ScIn2GaO6 [R3] by DFT-LDA => calculated smallest direct gap 2.724 eV
vaterite calcium carbonate (Ama2 model), under an applied pressure of 5 GPa by GGA-PBE => calculated smallest direct gap 4.932 eV
orthorhombic AlB7N8 [Imm2] by DFT-LDA => calculated smallest direct gap 2.531 eV
hexagonal magnesium sulphide [P63mc], under an applied pressure of 12 GPa by HSEsol => calculated smallest direct gap 5.147 eV
trigonal Ge5Si3 [P3m1] by GW (G0W0 from PBEsol) => calculated smallest direct gap 0.868 eV
rhombohedral BiCsF4 [R-3m], under an applied pressure of 1.5 GPa by HSE06@PBE => calculated smallest direct gap 6.090 eV
In2GaP3 [P3m1] by HSE06@PBE => calculated smallest direct gap 1.287 eV
trigonal Pb3SeTe2 [P-3m1], under an applied pressure of 1 GPa by HSE06@PBE => calculated smallest direct gap 0.953 eV
trigonal GaIn3Se3Te [P3m1], biaxially strained by +2.4% in the (0001) plane by HSE (remark: doubtful: the gap is so narrow that the bands may be crossed or inverted) => calculated smallest direct gap 0.161 eV
hexagonal Br2ITl3 [P-6m2] by HSE06@PBE => calculated smallest direct gap 2.177 eV
orthorhombic GaIn3P4 [Pmm2] by GW (G0W0 from PBE) => calculated smallest direct gap 1.389 eV; vs expt.: In0.75Ga0.25P (P63mc): band gap 1.6 eV (nanostructure, 10 K, photoluminescence assigned to band-to-band emission)
monoclinic Cd3HgTe4 [Pm], uniaxially strained by -1.5% along [010] by PBE+D3 => calculated smallest direct gap 0.164 eV; vs expt.: Cd0.75Hg0.25Te (alloy, F-43m): optical gap 1.15 eV (film, electrodeposited as x = 0.72, annealed at 300 C with Hg loss, optical absorption)
NaAsSSe [R3m] by GGA-PBE => calculated smallest direct gap 1.567 eV
tetragonal Ge5N8Si [I-4] by DFT-LDA => calculated smallest direct gap 2.535 eV
K5AgS3 [P-62m], +1.5% biaxial strain in the (0001) plane, other dimensions held by GGA-PBE => calculated smallest direct gap 1.170 eV
Sc2InGaS6 [Cm], +1% biaxial strain in the (001) plane by DFT-LDA => calculated smallest direct gap 1.550 eV
CdSnO2 [P4mm] by HSE06@PBE => calculated smallest direct gap 1.458 eV
Al3GaN4 [Pm-3m], at 9 GPa by HSE06@PBE => calculated smallest direct gap 3.564 eV; vs expt.: Al0.75Ga0.25N (alloy, wurtzite, P63mc): band gap 5.25 eV (film, 300 K, deep-UV photoluminescence)
tetragonal F5Li2Na3 [I4/mmm] by r2SCAN+rVV10 => calculated smallest direct gap 7.354 eV
GeS [R3m], -1.5% biaxial strain in the (0001) plane by GW (G0W0 from PBE) (remark: doubtful: the gap is so narrow that the bands may be crossed or inverted) => calculated smallest direct gap 0.329 eV; vs expt.: unstrained GeS (Pnma): smallest direct gap 1.7 eV (single crystal, 20 K, photoreflectance)
hexagonal Al2SSe [P-6m2], with the lattice vectors of Ga2SeS by PBE+D3(BJ) => calculated smallest direct gap 2.054 eV
tetragonal SrTiO3 [I4/mcm] by r2SCAN0 => calculated smallest direct gap 4.527 eV; vs expt.: band gap 3.2 eV (single crystal, 4.2 K, spectroscopic ellipsometry)
orthorhombic AlAs8B7 [Fmm2] by HSE06@PBE => calculated smallest direct gap 1.122 eV
ZrHfO4 [P4/mmm] by GGA-PBE => calculated smallest direct gap 3.357 eV